Benchmark for C30H38S12 (P-1)

### Volume
| source | value | notes |
|---|---|---|
| r2SCAN+rVV10 | 10.49 Å³/atom | calculated |
| measured | 11.32 Å³/atom | 294 K, diffraction |